DFT results

DFT-HSE06 gives In2Al3As3Sb2 in Imm2 a calculated smallest direct gap of 1.045 eV. DFT (LDA) predicts that potassium metatantalate (KTaO₃) in Pm3̄m, No. 221 (under +1.5% shear between [110] and [001]) has a calculated band gap of 1.98 eV. Measurements on unstrained KTaO3 (Pm-3m) find a band gap of 3.5 eV (powder, diffuse reflectance). r2SCAN+D3(BJ) gives 6R-TaS2 in R3m (-4.5% biaxial strain in the (0001) plane) a density of states within about 0.2 eV of the Fermi level of 0.518 states/eV per atom, an energy relative to the unstrained cell of 68.71 meV/atom and a mean in-plane stress, positive in tension of -13.47 GPa. GFN1-xTB (tight binding) predicts that Ge₃Sn₈C in P3m1, No. 156 (remark: doubtful: it relaxed to a cell whose proportions differ from the given one's by over 8%) has a bulk modulus of 71 GPa.